Computed values

r2SCAN run on monoclinic SnGe3O8 (No. 12), -2% axial strain in the [100] direction finished: lattice constant a = 8.777 Å, lattice constant b = 5.956 Å, lattice constant c = 4.561 Å, density = 6.473 g/cm³, mean distance to the nearest neighbour = 1.902 Å, shortest distance from Ge to its first shell of neighbours = 1.876 Å
WC run on monoclinic Mg2HgSe2Te (No. 8) finished: volume = 29.1 Å³/atom
HSE06 run on L12 TiPd3 finished: volume = 14.7 Å³/atom; vs experiment: volume 13.94 Å³/atom (diffraction)
r2SCAN run on tetragonal BeZn4S3Se2 (No. 119) finished: mean electron mass = 0.20 m_e
r2SCAN run on Ba2CoZnO2S2 (P3m1), +1.2% biaxial strain in the (0001) plane finished: mean electron mass = 2.53 m_e
r2SCAN run on monoclinic Pb6SSeTe4 (No. 8), -1% (100) biaxial strain finished: energy relative to the unstrained cell = 2.053 meV/atom, mean in-plane stress, positive in tension = -1.027 GPa
r2SCAN-L run on monoclinic W5Mo7 (No. 10), -1% (001) biaxial strain finished: theoretical band gap = 0.00 eV
HSE06 run on monoclinic HfVO4 (No. 12), +1.6% (001) biaxial strain finished: longest distance from V to its first shell of neighbours = 1.661 Å, strain normal to the (001) plane = -0.908 %
BEEF-vdW run on orthorhombic Co5Si (No. 65) finished: energy of formation = -0.14 eV/atom
r2SCAN run on tetragonal LiCd2GaSe4 (No. 82) finished: shear modulus (Hill average) = 17.69 GPa, Young's modulus (Hill average) = 46.98 GPa, elastic constant C11 = 60.60 GPa, elastic constant C12 = 40.07 GPa, elastic constant C13 = 37.46 GPa
r2SCAN run on Sc2CuC2 (C2/m), -3% uniaxial strain along [001] finished: lattice constant a = 10.34 Å, lattice constant b = 4.692 Å, lattice constant c = 6.375 Å, density = 4.327 g/cm³, mean distance to the nearest neighbour = 2.032 Å, shortest distance from Sc to its first shell of neighbours = 2.181 Å
LDA run on cubic YIn3N4 (No. 221) finished: volume = 12.8 Å³/atom
LDA run on W (remark: doubtful: the pseudopotential, basis or grid may have caused an error) finished: density of states within about 0.2 eV of the Fermi level = 0.591 states/eV per atom
r2SCAN run on hexagonal Y3MnAl3Si2 (No. 189) finished: lattice constant a = 6.876 Å, lattice constant c = 4.242 Å, density = 4.385 g/cm³, mean distance to the nearest neighbour = 2.742 Å
SevenNet-l3i5 (machine-learned potential) run on tetragonal WO3 (No. 130), +3.6% axial strain in the [100] direction finished: energy relative to the unstrained cell = 9.058 meV/atom, uniaxial stress, positive in tension = 6.230 GPa
sX-LDA run on Sn2ZnCdTe4 (P3m1), +1% biaxial strain in the (0001) plane finished: theoretical band gap = 0.34 eV
TPSS run on trigonal VPt2Te6 (No. 164) finished: net moment = 0.19 μB/atom
r2SCAN run on RuIrNi3Al5 (P4mm), +2% biaxial strain in the (001) plane finished: lattice constant a = 3.001 Å, lattice constant c = 14.02 Å, density = 7.951 g/cm³, mean distance to the nearest neighbour = 2.522 Å, shortest distance from Ni to its first shell of neighbours = 2.494 Å, longest distance from Ni to its first shell of neighbours = 3.001 Å
PBEsol run on Ga2Al3P5 (Cm), +0.75% uniaxial strain along [100] finished: onset of strong absorption (10 per μm) = 2.942 eV, reflectance at 589 nm = 31.60 %, refractive index at 589 nm = 3.568, extinction coefficient at 589 nm = 0.010, refractive index at 193 nm = 1.195, extinction coefficient at 193 nm = 2.754
PBEsol run on orthorhombic YScO3 (No. 62) finished: volume = 12.1 Å³/atom
vdW-DF2 run on rhombohedral NiGaSi2O6 (No. 146), R3 site ordering, fraction of unlike pairs = 46% finished: net moment = 0.12 μB/atom
r2SCAN+rVV10 run on orthorhombic InGa3AsPSb2 (No. 24) finished: theoretical band gap = 0.26 eV
WC run on B3 BeSe finished: volume = 16.9 Å³/atom
HSE06+D3(BJ) run on Sn2S3Se (C2/m) finished: theoretical smallest direct gap = 1.594 eV
HSE06 run on hexagonal Ti2RuC (No. 194) finished: energy of formation = -0.72 eV/atom
MGGAC run on C3H12AlN (R3m), at 1 GPa finished: theoretical smallest direct gap = 6.478 eV
r2SCAN run on MoBO4 (I-4) finished: net moment = 0.17 μB/atom
PET-OMat-S+D3(BJ) (machine-learned potential) run on C4H20B4Cl2N2O6 (P-1), at 3 GPa finished: volume = 8.1 Å³/atom
vdW-DF3-opt2 run on SrCuSF (P4/nmm) finished: volume = 16.6 Å³/atom; vs experiment: volume 16.94 Å³/atom (diffraction)
HSE06 run on orthorhombic Ba3C (No. 67), keeping the Ba3O lattice finished: theoretical band gap = 0.00 eV
optB88-vdW run on SnGe2SeTe2 (Immm) (remark: doubtful: it includes the strain energy of another functional's geometry) finished: energy of formation = -0.21 eV/atom
HSE06 run on rhombohedral Sc2PAlO6 (No. 146) finished: theoretical band gap = 4.19 eV